Computed values

* SrB2HfO6 in R-3c: r²SCAN+D3(BJ) direction-averaged optical dielectric constant 3.124, long-wavelength index of refraction (isotropic average) 1.768, birefringence n<sub>∥</sub> − n<sub>⊥</sub> relative to the optic axis -0.127
* wurtzite zinc sulfide in P6<sub>3</sub>mc, #186, +2.4% uniaxial strain along [11-20], other dimensions held: DFT-HSE06 theoretical lowest direct band-gap energy E<sub>dir</sub> 3.166 eV [lab value: unstrained ZnS (2H, P63mc): band gap = 3.91 eV (2 K, gap at Gamma)]
* PtAu<sub>2</sub> in C2/m, #12: DFT-PBEsol average volume per atom 16 Å3/atom
* AlBN<sub>2</sub> in R3m, #160: DFT-PBEsol (remark: without LO-TO splitting) highest optical phonon frequency at Γ 1024 cm⁻¹
* Sc2ZnSnO6 in R3, +1% uniaxial strain along [0001]: MACE-MPA-0 (machine-learned potential) average volume per atom 12 Å3/atom
* InMnSn in P4/nmm: DFT-r2SCAN (remark: doubtful) near-E<sub>F</sub> spin polarization -27.59 %
* RbNaCdO2 in C2/m: DFT-r2SCAN highest phonon frequency at q = 0 for the cell used in the calculation 494.0 cm⁻¹
* TiTaIn2 in P4/mmm: DFT-PBEsol (remark: doubtful) Fermi velocity averaged over the Fermi surface 3.700 10⁵ m/s
* LaAlTe2 in Pm: DFT-PBEsol (remark: doubtful) direction-averaged optical dielectric constant 21.14, long-wavelength index of refraction (isotropic average) 4.598
* ZrTiVN<sub>3</sub> in P312, #149: DFT-HSE06 near-Fermi-level density of states (DOS, window half-width ≈ 0.4 eV) 0.130 states/eV per atom, near-E<sub>F</sub> spin polarization -69.96 %, maximum atom-resolved spin moment 1.883 μB
* NaBi2 in Fd-3m: DFT-r2SCAN average volume per atom 34 Å3/atom
* N (nitrogen) in C2/c, #15, at 2 GPa: HISS theoretical energy gap 10.2 eV [lab value: N2 (Pa-3): optical gap = 8.5 eV (film, 6 K, VUV absorption)]